* Be2Mg3Se2Te3 in R3m: r2SCAN hole conductivity effective mass (directional harmonic mean) 0.497 m_e
* mercury dichloride in Cmc21, on the lattice of HgBr2: HSE06@PBE calculated VBM–CBM gap 4.32 eV; vs measured: unstrained HgCl2 (Pnma): optical gap = 4.45 eV (300 K, optical absorption edge)
* MgGe2Sn2O5 in Cm, on the lattice of MgCd2Sn2O5: HISS (remark: doubtful: a control may not isolate what it is meant to, or may not be quite as described) average electron effective mass 0.55 m_e
* Mg3Hg2S4Te in Imm2: HSE06 enthalpy of formation -0.94 eV atom⁻¹
* Ca3SrTa2O9 in P-3m1: MS1 atomic volume 15.2 Å³ per atom
* LaCu7O12 in Im-3: mBEEF mean density of states in a window of roughly ±0.4 eV centred on E_F 0.379 states/eV per atom
* PbHfS3 in R-3, on the lattice of BaHfS3: HSE12 absorption edge at α = 10 μm⁻¹ 3.057 eV, reflectance R at λ = 589 nm 25.17 %, refractive index at 589 nm 3.014, extinction coefficient at 589 nm 0.000, refractive index at 193 nm 1.718, extinction coefficient at 193 nm 1.649
* Ta4Mo2C3 in P3m1: LDA atomic volume 12.9 Å³ per atom
* Pb3Cd2Se5 in R-3m: HSE06 enthalpy of formation -0.60 eV atom⁻¹
* HfPd in Pmma: PBEsol calculated VBM–CBM gap 0.00 eV
* C34H44 in P-1, at 3 GPa: LDA average electron effective mass 2.40 m_e
* L12 Fe3Pt in Pm-3m, spins 120° order: PBEsol net magnetization 0.00 Bohr magnetons per atom; vs measured: Fe3Pt (Cu3Au (L1_2) type, ordered, Pm-3m): saturation moment per atom = 2.2 μB (extrapolated to 0 K, magnetization)
* C6H3Cl3 in C2/c, -1.6% biaxial strain in the (001) plane: rVV10 atomic volume 13.9 Å³ per atom
* In2GeF6 in C2/m, on the lattice of In2TiF6: PBEsol average nearest-neighbor distance ⟨d_NN⟩ 1.975 Å, mean distance d_avg of the 6 nearest atoms from the Ge site 1.830 Å
* Ti5In4Si in P4/mmm: r2SCAN mean density of states in a window of roughly ±0.2 eV centred on E_F 0.665 states/eV per atom
* CeFeSi2 in Cmcm: PET-OMat-S (machine-learned potential) enthalpy of formation -0.64 eV atom⁻¹
* CoPtNi2Si4 in Pm, +2% uniaxial strain along [100], other dimensions held: r2SCAN average nearest-neighbor distance ⟨d_NN⟩ 2.302 Å, shortest Co–X distance (X in the first shell) 2.302 Å, first-shell Co bond distance (max.) 2.779 Å
* Cd4HgO5 in C2/m, +2.4% biaxial strain in the (001) plane: r2SCAN (remark: doubtful: the average over energy may be far from the value at the Fermi level itself, and can even change the other way) mean density of states in a window of roughly ±0.2 eV centred on E_F 0.185 states/eV per atom
* Mg4RuAg3 in P4/mmm: PBEsol atomic volume 16.9 Å³ per atom
* Ca3SiO in Pnma, -0.5% biaxial strain in the (010) plane: HSE06 a-axis length 6.622 Å, b lattice parameter 9.441 Å, c-axis length 6.641 Å, theoretical density 2.629 g/cm³, average nearest-neighbor distance ⟨d_NN⟩ 2.506 Å, shortest O–X distance (X in the first shell) 2.353 Å; vs measured: Ca3SiO (Pnma): a = 6.666, b = 9.426, c = 6.676 Å (diffraction, on the paper's own axes)
* MgHg2Be2S5 in I-4m2: HSE06 enthalpy of formation -0.77 eV atom⁻¹
* α-quartz silicon(IV) oxide, +1.2% shear strain between [11-20] and [0001]: Vashishta (force field) strain energy per atom 0.182 meV per atom, shear stress 0.377 GPa
* high-temperature tetragonal La2NiO4, +4.5% uniaxial strain along [001], other dimensions held: HSE06 (remark: not the ground state) max. atomic spin moment m_s 1.726 μB; vs measured: unstrained La2NiO4 (P42/ncm): ordered moment = 1.7 μB (for Ni, roughly)
* NbW3S4Se4 in Imm2, +2% uniaxial strain along [001]: HSEsol calculated VBM–CBM gap 0.00 eV
* C4H12Br4FeP in F-43m: HISS (remark: doubtful: the result may have an error that comes from the set-up or the analysis) hole conductivity effective mass (directional harmonic mean) 1.359 m_e
* LiAgAlInS4 in I-4: r2SCAN hole conductivity effective mass (directional harmonic mean) 1.577 m_e, G_VRH 19.87 GPa, Hill-averaged Young's modulus 52.92 GPa, elastic stiffness constant C11 68.73 GPa, elastic stiffness constant C12 42.35 GPa
* YIrSi3 in I4mm: PBEsol+SOC mean density of states in a window of roughly ±0.2 eV centred on E_F 0.282 states/eV per atom
* MgZn3Se2Te2 in Cmmm: r2SCAN atomic volume 21.9 Å³ per atom
* ErZrCo2 in Fm-3m: HSE06 mean density of states in a window of roughly ±0.2 eV centred on E_F 0.434 states/eV per atom, spin polarization P close to the Fermi level 24.41 %, max. atomic spin moment m_s 2.731 μB
* Al9Y3N2 in P-3m1: r2SCAN theoretical density 3.449 g/cm³, average nearest-neighbor distance ⟨d_NN⟩ 2.451 Å, a-axis length 6.296 Å, c-axis length 7.540 Å, first-shell ⟨d⟩ at the Y site 2.970 Å
* CaBe2Ge2-type UCo2P2: MACE-MPA-0 (machine-learned potential) incompressibility 169 GPa
* scheelite-type samarium orthoarsenate, +1.6% biaxial strain in the (001) plane: r2SCAN-L net magnetization 0.83 Bohr magnetons per atom